Calculations on Fe<sub>3</sub>Co (space group P4/mmm, No. 123) (double counting: fixed, kelvin: 600) with PBEsol+DMFT at 600 K with a fixed double counting, paramagnetic yield a DMFT gap in the paramagnetic phase of 0.0 eV, a largest long-lived local moment along one axis in paramagnetic DMFT of 2.1 μ_B and a largest instantaneous local magnetic moment along one axis from DMFT of 2.52 μ_B. Calculations on HfCo<sub>3</sub>B (space group Pm-3m, No. 221) with DFT-r2SCAN yield a shear elastic modulus of 108 GPa and a Young's modulus of elasticity of 276 GPa. With r²SCAN+rVV10, we obtain for Rb<sub>2</sub>Mn<sub>7</sub>Se<sub>8</sub> (space group C2, No. 5) a calculated density of 4.05 g/cc, an energy above the convex hull of competing phases of 39 meV per atom and a cohesive energy of the solid of 3.83 eV per atom. Calculations on the (11-20) facet of Pd<sub>2</sub>Al<sub>2</sub>Si (space group P-3m1, No. 164) with DFT-r2SCAN yield an electron work function of 4.80 eV. With DFT-r2SCAN, we obtain for Ba2ZnAs2 (space group Ibam) a B<sub>0</sub> of 41 GPa. Calculations on BaSrScOsO6 (space group F-43m) with r²SCANh yield a magnetisation μ<sub>0M</sub> of 0.00 T. Calculations on TlNbF6 (space group R-3) with DFT-HSE06 yield a calculated minimum direct band gap of 5.28 eV. Calculations on MoSeCl<sub>3</sub> (space group C2/c, No. 15) with DFT-PBE yield an enthalpy of formation of -0.81 eV per atom. With DFT-PBE, we obtain for hexagonal lithium borohydride an average volume per atom of 9.4 A^3/atom. When ThC2 (C2/c) is measured, the band gap is 0 eV (metallic, no gap). Calculations on α-thorium dicarbide with DFT-r2SCAN yield a calculated band gap E<sub>g</sub> of 0.00 eV. Measurements on Ba2BiTaO6 (R-3) find a band gap of 3.2 eV (film, 40 nm, optical absorption). With DD-r²SCANH with spin-orbit coupling, we obtain for cubic Ba<sub>2</sub>BiTaO<sub>6</sub> a calculated band gap E<sub>g</sub> of 3.57 eV. Calculations on CaVS<sub>2</sub> (space group R-3m, No. 166) with DFT-r2SCAN yield a max. atomic moment of 2.38 μ_B, a magnetisation μ<sub>0M</sub> of 0.00 T and a min(E<sub>non</sub>-FM) − E<sub>FM</sub> of -57 meV per magnetic atom. With DFT-PBE, we obtain for LiCaNi3In intermetallic (space group P63mc) a calculated density of 5.71 g/cc, an energy above the convex hull of competing phases of 64 meV per atom, a cohesive energy of the solid of 3.51 eV per atom and a D(E<sub>F</sub>) of 0.63 per eV per atom. With DFT-r2SCAN, we obtain for ScBeB (space group P63/mmc) a B<sub>0</sub> of 134 GPa. With DFT-r2SCAN, we obtain for Ni2CoSe2 (space group C2) an average volume per atom of 15.1 A^3/atom. With DFT-r2SCAN, we obtain for PtTa<sub>2</sub>S<sub>6</sub> (space group C2/m, No. 12) a calculated density of 6.72 g/cc, an energy above the convex hull of competing phases of -24 meV per atom, a cohesive energy of the solid of 5.36 eV per atom and a D(E<sub>F</sub>) of 0.11 per eV per atom. Calculations on Cs<sub>2</sub>AgLaCl<sub>6</sub> (space group Fm-3m, No. 225) with DFT-r2SCAN yield a calculated density of 3.64 g/cc, an energy above the convex hull of competing phases of 18 meV per atom and a cohesive energy of the solid of 3.77 eV per atom. With DFT-r2SCAN, we obtain for Ca<sub>3</sub>EuO<sub>4</sub> (space group Pm-3m, No. 221) a calculated density of 4.82 g/cc, an energy above the convex hull of competing phases of 43 meV per atom, a cohesive energy of the solid of 5.60 eV per atom and a D(E<sub>F</sub>) of 0.18 per eV per atom. With DFT-r2SCAN, we obtain for Li2Mn3B2O7 (space group Cc) a calculated density of 3.92 g/cc and a cohesive energy of the solid of 5.46 eV per atom. With r²SCAN+rVV10, we obtain for LiAsSe2 (space group Cc) an enthalpy of formation of -0.64 eV per atom. With r²SCAN+D4, we obtain for SbBrF<sub>2</sub> (space group I-4, No. 82) a calculated density of 3.86 g/cc. In the lab, Na2TiF6 (hexagonal, P-3m1) shows a density of 2.78 g/cm³. With DFT-r2SCAN, we obtain for Na<sub>2</sub>TiF<sub>6</sub> (sodium hexafluorotitanate) (space group P321, No. 150) a calculated density of 2.80 g/cc, an energy above the convex hull of competing phases of -52 meV per atom and a cohesive energy of the solid of 4.81 eV per atom. With DFT-r2SCAN, we obtain for VMn<sub>2</sub>Sb<sub>3</sub> (space group P6<sub>3</sub>22, No. 182) an enthalpy of formation of -0.24 eV per atom. With DFT-r2SCAN, we obtain for NiPdAl<sub>3</sub> (space group P-3m1, No. 164) an average volume per atom of 14.7 A^3/atom.